First-principles data

When PbCdSn2Te4 in Pmmm is calculated with HSE, the mean atomic volume is 31.6 A^3/atom.

We ran GGA-PBEsol on Mg2SiO4 in P-3m1 (+1% biaxial strain in the (0001) plane) and found that its mean atomic volume is 10.6 A^3/atom. When unstrained Mg2SiO4 (Pnma) is measured, the volume is 10.34 Å³/atom (diffraction).

When tetragonal ordered Ga0.2Al0.8P in No. 82 ((001)-plane biaxial strain: -1.6%) is calculated with PET-OMAD-S+D3(BJ) (machine-learned potential), the mean atomic volume is 19.6 A^3/atom.

When tetragonal SrCuSn3 in No. 107 is calculated with OFR2, the mean atomic volume is 25.2 A^3/atom.

When tetragonal In4Bi3Se in No. 121 is calculated with r²SCAN+SOC, the mean atomic volume is 37.8 A^3/atom.

We ran GFN1-xTB (tight binding) on CuAu-ordered Ga0.5Al0.5As (at p = 4 GPa) and found that its mean atomic volume is 21.6 A^3/atom.

We ran r²SCAN on rhombohedral ordered In0.2Ga0.8P0.4As0.6 in No. 160 (at p = 4 GPa) and found that its mean atomic volume is 21.7 A^3/atom.

We ran r²SCAN on monoclinic SnPtS3Se in No. 12 and found that its mean atomic volume is 23.0 A^3/atom.

When Mg2AsCl in P4/mmm is calculated with HSE, the mean atomic volume is 20.2 A^3/atom.

We ran optB88-vdW on rhombohedral ordered Rb0.8Na0.2H in No. 166 and found that its mean atomic volume is 22.4 A^3/atom.

When HfZrTa2Se8 in C2/m is calculated with r²SCAN+D3(BJ), the mean atomic volume is 23.6 A^3/atom.

We ran HSE on orthorhombic ordered Cd0.8Zn0.2Se0.4Te0.6 in No. 44 and found that its mean atomic volume is 31.4 A^3/atom.

We ran HSE on ZrV2O4 in Imma and found that its mean atomic volume is 10.5 A^3/atom.

When trigonal In2AlN3 in No. 156 is calculated with GGA-PBEsol, the mean atomic volume is 13.7 A^3/atom.

When rhombohedral ordered ZnS0.8Te0.2 in No. 160 (at p = 4.5 GPa) is calculated with WC, the mean atomic volume is 20.1 A^3/atom.

When orthorhombic ordered Hg0.5Cd0.5Se0.25Te0.75 in No. 42 is calculated with GGA-PBEsol, the mean atomic volume is 32.9 A^3/atom.

We ran r²SCAN on orthorhombic ordered CaZn2Si1.5Ge0.5 in No. 38 and found that its mean atomic volume is 18.2 A^3/atom.

We ran DFT-LDA on ilmenite-type magnesium metastannate in No. 148 and found that its mean atomic volume is 11.0 A^3/atom.

We ran r²SCAN on MoRuP in P-62m and found that its mean atomic volume is 13.5 A^3/atom.

We ran HSE on Sn3SiGe in R3m and found that its mean atomic volume is 29.3 A^3/atom.

When rhombohedral HfZrCrMo3 in No. 160 is calculated with r²SCAN+rVV10, the mean atomic volume is 17.1 A^3/atom.

When Pb2SeBr2 in R-3m is calculated with DFT-LDA, the mean atomic volume is 30.6 A^3/atom.

We ran r²SCAN on hexagonal NbIrP in No. 189 and found that its mean atomic volume is 14.5 A^3/atom.

We ran HSE on orthorhombic AlB2P2As in No. 44 (at p = 5 GPa) and found that its mean atomic volume is 14.3 A^3/atom.

When rhombohedral ordered Sr0.5Ca0.5BiO3 in No. 146 is calculated with PET-MAD-S 1.6 (machine-learned potential), the mean atomic volume is 15.2 A^3/atom.

We ran r²SCAN+D3(BJ) on tetragonal KNaCdS2 in No. 119 and found that its mean atomic volume is 24.8 A^3/atom.

When trigonal Hf2ZrVN4 in No. 156 is calculated with mBEEF, the mean atomic volume is 10.8 A^3/atom.

We ran r²SCAN+SOC on monoclinic HfTaSi2CGe3 in No. 8 and found that its mean atomic volume is 18.3 A^3/atom.

When orthorhombic silicon diselenide in No. 72 is calculated with r²SCAN+rVV10 (remark: doubtful: it relaxed to a cell whose proportions differ from the given one's by over 8%), the mean atomic volume is 28.0 A^3/atom. As measured, it has a volume of 28.25 Å³/atom (diffraction).

We ran SevenNet-0 (machine-learned potential) on hexagonal KAgTe in No. 194 and found that its mean atomic volume is 33.6 A^3/atom.

We ran DFT-LDA on trigonal MgCdZn4Te6 in No. 156 and found that its mean atomic volume is 29.2 A^3/atom.

We ran MS-B86bl on hexagonal MgSrCu2 in No. 194 and found that its mean atomic volume is 23.5 A^3/atom.